First-principles data

Au1 Ca1 Li1 [Imm2], at 6 GPa by DFT (PBEsol) -> density of states within about 0.2 eV of the Fermi energy 0.461 states/eV per atom
Cd1 Ge1 Li2 Se2 Te2 [Fmm2] by DFT (r2SCAN) -> volume per atom 27.7 Å³/atom
Cd5 S2 Se2 Te1 [I-4m2] by PET-OMat-S (machine-learned potential) -> Hill shear modulus 15.73 GPa, Hill-averaged Young's modulus 42.28 GPa, elastic stiffness coefficient c11 71.80 GPa, elastic stiffness coefficient c12 25.91 GPa, elastic stiffness coefficient c13 38.87 GPa, elastic stiffness coefficient c33 55.94 GPa
Al1 Be2 Cu1 Te4 [I-42m], at 4.5 GPa by PET-OMat-S (machine-learned potential) -> volume per atom 23.6 Å³/atom
Ca2Mn2Ge2C [C2/m] by DFT (r2SCAN) (remark: doubtful: the run may have ended in a false, metastable or unconverged electronic or spin state) -> calculated density 4.664 g cm⁻³, average nearest-neighbor distance ⟨d_NN⟩ 2.253 Å, unit-cell edge length a 10.88 Å, lattice constant b 4.037 Å, c-axis lattice parameter 7.126 Å, lattice parameter β (conventional cell) 127.8 deg
Cu2 Mg1 O2 Se2 Sr2 [I4/mmm] by hybrid DFT (HSE06) (remark: without LO-TO splitting) -> highest phonon wavenumber at q = 0 (without LO–TO splitting) 541 cm-1
Mo5 Ta1 [P-3m1] by hybrid DFT (HSE06) -> formation enthalpy -0.08 eV atom⁻¹
Cu2 Mg1 O6 W1 [R3] by DFT (r2SCAN) (remark: without LO-TO splitting) -> highest phonon wavenumber at q = 0 (without LO–TO splitting) 822 cm-1
Ag1 Cd1 Na1 S2 Se2 Si1 [P1] by r²SCAN+D3(BJ) -> volume per atom 23.9 Å³/atom
Ag2 Cd1 Cl6 Sn1 [R3] by DD-r²SCANH -> calculated band gap 4.64 eV
Al2 Hf6 Pt1 [P-62m], at 2 GPa by DFT (PBEsol) (remark: without LO-TO splitting) -> highest phonon wavenumber at q = 0 (without LO–TO splitting) 323 cm-1
Al4 As2 Ga1 N3 [C2] by DFT (r2SCAN) -> directionally averaged hole effective mass (harmonic mean) 1.201 m0
ordered ScTe0.5Se1.5 [P1] by r²SCANh -> calculated lowest direct band-gap energy E_dir 1.239 eV
ordered Si0.5Ge2.5N4 [Cc] by r²SCAN+D3(BJ)-ATM -> calculated lowest direct band-gap energy E_dir 3.430 eV
As2 B3 Ga1 Sb2 [Cm], +1% uniaxial strain along [010] by WC -> calculated band gap 0.00 eV
YNiGa [P63/mmc] by DFT (r2SCAN) -> formation enthalpy -0.63 eV atom⁻¹
strontium hexafluorozirconate [P312] by DD-r²SCANH -> calculated band gap 13.49 eV
Au1 Ba1 Mg1 [P-6m2] by DFT (PBEsol) -> volume per atom 29.9 Å³/atom
AlVO4 [C2/m] by hybrid DFT (HSE06) -> lowest zone-centre optic mode frequency (negative when imaginary) 104.9 cm-1
Hf1 S5 Se1 Sn2 [Cm] by rVV10 -> bulk modulus 35 GPa
Ba2 Ca1 Sb2 Sc1 [P-4m2] by PET-MAD-S 1.6 (machine-learned potential) -> formation enthalpy -0.97 eV atom⁻¹
Ga1 Hf4 Pd1 [I422] by PET-MAD-S 1.6 (machine-learned potential) -> formation enthalpy -0.46 eV atom⁻¹
BaCaPF [P4/nmm] by hybrid DFT (HSE06) -> calculated lowest direct band-gap energy E_dir 2.545 eV
sodium cobalt oxide [P4/nmm] by rev-vdW-DF2+U (remark: not the ground state) -> volume per atom 12.7 Å³/atom
yttrium platinum borocarbide [I4/mmm] by DFT (r2SCAN) -> calculated density 11.05 g cm⁻³, average nearest-neighbor distance ⟨d_NN⟩ 1.933 Å, unit-cell edge length a 3.777 Å, c-axis lattice parameter 10.80 Å, average distance from the Pt site to its 4 nearest neighbors 2.253 Å; vs experiment: a = 3.79, c = 10.71 Å
HfSn3O8 [P2/m] by optB86b-vdW (remark: doubtful: it includes the strain energy of another functional's geometry) -> formation enthalpy -2.33 eV atom⁻¹
CsKBe2Br6 [Cm], -0.75% biaxial strain in the (100) plane by MN12-SX -> calculated lowest direct band-gap energy E_dir 4.872 eV
Ga2 In3 Mg1 O8 [Imm2] by r²SCAN-L -> volume per atom 12.4 Å³/atom
As1 Ga1 S4 [I-4] by DFT (PBEsol) -> bulk modulus 20 GPa
Rb2MgI4 [I4/mmm] by r²SCAN+D3(BJ)-ATM -> relative permittivity ε_r (electronic contribution, averaged over directions) 3.168, directionally averaged long-wavelength refractive index 1.780, n_e − n_o -0.025
InN [R3m] by DFT-LDA -> calculated band gap 0.00 eV; vs experiment: InN (P63mc): band gap 0.7 eV (300 K, direct)
Al4 La2 Mg1 Zn3 [P-4m2] by DFT (r2SCAN) -> formation enthalpy -0.43 eV atom⁻¹